Simulation summary

DFT-r2SCAN gives Ge1 Se2 Sr1 (space group Cm) a volume of 28.7 Å^3/atom.
r2SCAN+D3(BJ) predicts that O (space group Cmcm) (remark: doubtful) has an a-axis lattice constant of 7.498 Å, a b lattice parameter of 4.110 Å, a mean nearest-neighbour (NN) spacing of 1.204 Å, a minimum first-shell distance around O of 1.204 Å and a first-shell O bond distance (max.) of 1.204 Å.
DFT-PBEsol gives LiBeN (space group P63/mmc) (remark: without LO-TO splitting) a highest-frequency Γ mode without LO–TO splitting of 906 cm^-1.
DFT-r2SCAN predicts that ordered Pd3Te0.5Se1.5 (space group R3) has a volume of 19.5 Å^3/atom.
DFT-r2SCAN predicts that Gd1 Ge1 O1 (space group C2/m) has a volume of 18.3 Å^3/atom.
DFT-PBEsol predicts that TaNb5Si2 (space group P-4m2) has a volume of 16.2 Å^3/atom.
DFT-PBEsol predicts that Cd1 In2 S4 (space group I-4) has a mass density of 4.424 g cm⁻³, a mean nearest-neighbour (NN) spacing of 2.482 Å, an a-axis lattice constant of 5.647 Å, a unit-cell parameter c of 11.07 Å and an average distance from the In site to its 4 nearest neighbors of 2.474 Å. Measurements on Cd1 In2 S4 (cadmoindite, Fd-3m) find a density of 4.85 g/cm³ (given as specific gravity).
DFT-r2SCAN gives Cd1 Hg5 Te6 (space group P3m1) an a-axis lattice constant of 4.648 Å, a unit-cell parameter c of 22.75 Å, a mass density of 7.337 g cm⁻³, a mean nearest-neighbour (NN) spacing of 2.844 Å, a minimum first-shell distance around Te of 2.840 Å and a first-shell Te bond distance (max.) of 2.852 Å.
MACE-MPA-0 (machine-learned potential) predicts that Lu1 O4 W1 (space group Cmmm) has a modulus of rigidity (Hill average) of 76.77 GPa, a VRH-averaged elastic modulus E of 202.0 GPa, a Poisson's ratio (Voigt–Reuss–Hill average) of 0.316, a vL (polycrystal) of 5.638 km s⁻¹, a transverse acoustic velocity vT in polycrystalline form of 2.927 km s⁻¹ and a Debye temperature (elastic) of 414.1 K.
DFT-r2SCAN predicts that SiO2 (space group Cc) (+0.8% biaxial strain in the (010) plane) has a volume of 15.3 Å^3/atom. As measured, unstrained SiO2 (Cc) has a volume of 14.74 Å³/atom (diffraction).
DFT-r2SCAN gives Fe1 O4 Ta1 (space group I-4m2) (under biaxial strain of -2.4% in the (001) plane) (remark: doubtful: the result may have an error that comes from the set-up or the analysis) a max. atomic spin moment ms of 3.919 Bohr magnetons. Experiment gives unstrained Fe1 O4 Ta1 (P42/mnm) an ordered moment of 2.96 μB (for Fe, 77 K).
DFT-HSE06 gives ZrRhAl5 (space group P4/mmm) a calculated band gap of 0.00 eV.
DFT-PBEsol predicts that MgZnHfTiN4 (space group P2/m) (+1.2% biaxial strain in the (001) plane) has a volume of 10.6 Å^3/atom.
r2SCAN+SOC predicts that Mo3 Pt1 (space group P2/m) has an electronic DOS in a window of about ±0.2 eV centered on the Fermi energy of 0.826 states/eV per atom and an avg. Fermi velocity vF of 3.874 10⁵ m/s.
DFT-r2SCAN gives ordered In0.25Ga0.75P0.5Sb0.5 (space group R3m) (shear strain of +1.5% between the [11-20] and [1-100] directions) a mean nearest-neighbour (NN) spacing of 2.489 Å, a minimum first-shell distance around Sb of 2.591 Å and a first-shell Sb bond distance (max.) of 2.791 Å.
SevenNet-l3i5 (machine-learned potential) gives Ge1 Mg1 O4 Rb2 (space group I-4) a bulk modulus of 54 GPa.
DFT-PBEsol gives Ga6P3As2Sb (space group P3m1) (remark: without LO-TO splitting) a highest-frequency Γ mode without LO–TO splitting of 368 cm^-1.
PBEsol+DMFT gives Co3 Ni1 (space group Pm-3m) (under 1.5 GPa) a maximum long-time d-shell magnetic moment in the paramagnetic phase of 0.925 Bohr magnetons, a largest equal-time local magnetic moment of any d shell of 1.652 Bohr magnetons and a quasiparticle mass enhancement factor m*/mb of 2.539.
optB88-vdW gives CsZnAs (space group P4/nmm) a volume of 28.7 Å^3/atom.
mBEEF predicts that Se7 Y4 Zn1 (space group Cm) has a calculated Eg (direct) of 1.681 eV.
CHGNet 0.3.0 (machine-learned potential) gives Au1 Ba2 In3 (space group Cm) (under biaxial strain of -3% in the (001) plane) a volume of 31.8 Å^3/atom.
PET-OMat-S+D3(BJ) (machine-learned potential) predicts that monoclinic Ag2CO3 (shear strain of +2.25% between the [001] and [010] directions) has an E_strain of 0.520 meV per atom and a shear stress of 0.585 GPa.
DFT-HSE06 gives rock-salt BaO (shear strain of +3% between the [001] and [110] directions) a mean nearest-neighbour (NN) spacing of 2.765 Å, a minimum first-shell distance around Ba of 2.765 Å and a first-shell Ba bond distance (max.) of 2.765 Å.
DFT-HSE06 gives As1 Ga5 N2 P1 Sb1 (space group Cm) a volume of 18.0 Å^3/atom.